First-principles data

NaAg3SnSe4 (space group P-43m) was studied in evGW0@r²SCAN, where its calculated band gap equals 1.46 eV.
calcium molybdate (space group P2/c) was studied in DFT (PBEsol) (remark: doubtful: it relaxed to a cell whose proportions differ from the given one's by over 8%), where its calculated band gap equals 2.87 eV. Experiment gives CaMoO4 (tetragonal scheelite, I41/a) a band gap of 3.79 eV (powder, UV-vis diffuse reflectance).
Pb2MgS3 (space group P-3m1) (on the lattice of Pb2CdS3) was studied in GLLB-SC, where its calculated band gap equals 1.54 eV.
Within HSE06 hybrid DFT, In2ZrF6 (space group C2/m) (+1% uniaxial strain along [100]) is found to have a calculated band gap of 3.50 eV.